Computed values

Compound & Symmetry & Case & lab value & Method & Volume [Å³ per atom] \\
\hline
rhombohedral C2 Nb1 Si1 & No. 160 & - & - & PET-OMAD-S (machine-learned potential) & 12.2 \\
trigonal C2 Ge2 Sn1 Ti3 & No. 156 & - & - & LDA & 16.8 \\
rhombohedral B13 N2 & No. 166 & at 4 GPa & B13 N2 (R-3m) at ambient pressure: volume 7.00 Å³/atom (297 K, diffraction) & r²SCAN & 7.1 \\
orthorhombic Mo3 Re1 Te8 & No. 25 & - & - & optB88-vdW & 27.2 \\